Calculated properties

Calculations on Zn2AsI in #122 with r²SCAN yield an E_rel (α-NaFeO2 type) of 249 meV/atom.
With r2SCAN+D4, we obtain for C14S4F8 in #14 a crystal lattice energy of 134.8 kJ/mol.
With r2SCAN+U, we obtain for BiMgVO5 in #14 a cell volume per atom of 13.9 Å^3/atom.
With QSGW with the vertex, we obtain for SrLa2O4 in Fd-3m an Eg (QSGW with vertex corrections) of 6.69 eV and a vertex-corrected QSGW direct band gap of 6.69 eV.
Calculations on tellurium(VI) oxide in #167 with HSE yield a theoretical energy gap of 2.93 eV. As measured, it has a band gap of 3.25 eV (VF3-type rhombohedral (phase I, beta-TeO3), powder).
Calculations on CuGaSeS in I212121 with r2SCAN+rVV10 yield a modulus of rigidity of 35 GPa and a Young's modulus of 92 GPa.
Calculations on TiNb3O6 in R-3 with r²SCAN yield a cell volume per atom of 13.1 Å^3/atom.
With r²SCAN, we obtain for Ba2SrIr in #71 a bulk modulus B of 14 GPa.
Calculations on Rb2In2As2O in #194 with r2SCAN+rVV10 yield a cell volume per atom of 26.9 Å^3/atom.
With r2SCANh, we obtain for Rb2LiVS4 in Fddd a total magnetic moment per atom of 0.00 μB per atom.
With HSE, we obtain for Cd3MnS4 in #215 a ΔHf of -0.88 eV/atom.
With r²SCAN, we obtain for Hg3Al2Se6 in #146 a calculated density of 6.12 g/cm^3, an energy above the lowest-energy combination of other phases of 42 meV/atom and a crystal binding energy relative to isolated atoms of 2.74 eV/atom.